First-principles data

crystal & space group & functional & result & observed \\
\hline
CsTmZnTe3 & Cmcm & r2SCAN+D3 & atomic volume 35.0 Å3/atom & volume 34.86 Å³/atom (153 K, diffraction) \\
beta-Na$_2$S$_2$ & - & HSE & atomic volume 22.4 Å3/atom & Na2S2 (R-3m): volume 26.23 Å³/atom (diffraction) \\
perovskite KCuF3 & I4/mcm & HSE06+D3 & atomic volume 13.3 Å3/atom & volume 13.48 Å³/atom (diffraction) \\
tetragonal MnNi & P4/mmm, #123 & HSE & ΔH$_f$ -0.43 eV atom⁻¹ & - \\